At the RPBE level, the (101̄0) wurtzite aluminum nitride surface (t_film = 10.8 Å) shows an electron affinity of 2.8 eV. As measured, AlN (P63mc) has an electron affinity of 1.9 eV.
At the DFT (r2SCAN) level, B-site Sn in a sheet of boron nitride (BN) (on 1 of 16 sublattice sites) (remark: doubtful) shows an electron affinity of 4.5 eV.
According to rev-vdW-DF2, a nanosheet of lead selenide (PbSe) (Cmcm) (thickness 1 layer) has a hole mass (harmonic mean over directions) of 0.131 m_e.
According to DFT (LDA), Si-site Ga (site 3 of 6) in ordered Si₀.₅Ge₀.₅ (P3m1) (on 1 of 18 sublattice sites) has a substitution energy of 0.3 eV.
At the DFT (LDA) level, the (100) GaIn₂As₃ surface (I4̄m2) (t_film = 6.2 Å) shows an electron affinity of 4.9 eV.
At the rVV10 level, a sheet of SnGeSSe (Pm) (2 layers) shows a cleavage energy of 0.5 J/m².
At the PET-MAD-S 1.6 (machine-learned potential) level, ordered Al₀.₇₅Ga₀.₂₅As (Pm3̄m) shows a bulk modulus of 86 GPa.
At the DFT (r2SCAN) level, W₂Ta₂GeSi₇ (Cm) shows a density of states within about 0.4 eV of the Fermi level of 0.222 states/eV per atom.
According to DFT-PBE, NbTaRu₂Ba₄O₁₂ (I4/mmm) (remark: doubtful: it includes the strain energy of another functional's geometry) has a formation energy of -2.4 eV per atom.
According to hybrid DFT (HSE06), the (001) germanium-I surface (8.6-Å-thick slab passivated with hydrogen) has a calculated band gap of 1.8 eV.
According to DFT (LDA), a nanosheet of Sn₂TiSSe₅ (Cm) (2L) (remark: doubtful) has a work function of 5.8 eV.
At the DFT (r2SCAN) level, a neutral Ti interstitial in FeB-type TiSi (Pnma) (32-atom cell, Ti-rich) shows a formation energy of 5.6 eV.
According to r2SCAN+SOC, the (112̄0) hexagonal close-packed rhenium surface (t_film = 9.7 Å) has a density of states within about 0.2 eV of the Fermi level of 0.662 states/eV per atom.
At the PBE+SOC level, gamma-copper(I) bromide (F4̄3m) shows a volume of 23 Å³ per atom. When CuBr (F-43m) is measured, the volume is 23.09 Å³/atom (diffraction).
At the WC level, NiCo₂Ta (R3̄m) shows a density of states within about 0.4 eV of the Fermi level of 0.854 states/eV per atom and a largest spin moment on one atom of 0.000 μB.
At the DFT-PBEsol level, EuO (Fm-3m) shows a mean Fermi velocity of 1.474 10⁵ m/s and a largest spin moment on one atom of 6.509 μB. Measurements on it find an ordered moment of 6.9 μB (rock salt, for Eu).
According to DFT (r2SCAN), the (11-20) surface of AuNiPdSn (P3m1) (6.0 Å film) has a calculated band gap of 0.0 eV.
At the DFT (r2SCAN) level, the (112̄0) ordered Ta₀.₅Nb₀.₅C surface (P6̄m2) (t_film = 6.0 Å) (remark: doubtful: it includes the strain energy of another functional's geometry) shows a surface energy of 2.6 J/m².
According to TPSS, the (112̄0) SnPbSeTe surface (R3m) (t_film = 8.8 Å) has an electron affinity of 3.6 eV.
According to DFT-PBEsol, SnMgAs₂ (R3m) has a formation energy of -0.2 eV per atom.
At the DFT-PBEsol level, the (010) V₂Hf₂CN₃ surface (C2/m) (t_film = 6.1 Å) shows a work function of 3.7 eV.
According to DFT-PBE, a film with its surfaces parallel to the (001) planes of manganese ditelluride (MnTe₂) (thickness ~8 Å, Cr replacing the outermost Mn atoms) has a density of states within about 0.2 eV of the Fermi level of 0.531 states/eV per atom, a spin polarisation near the Fermi level of 72.07 % and a largest spin moment on one atom of 3.098 μB.
According to DFT (LDA), the (100) Zn₂CdS₂Se surface (I4̄m2) (t_film = 5.9 Å) has a calculated smallest direct gap of 1.729 eV.
According to DFT (LDA), rutile hafnium oxide (P4₂/mnm) has a volume of 12 Å³ per atom. In experiments on HfO2 (P21/c), the volume is 11.53 Å³/atom (diffraction).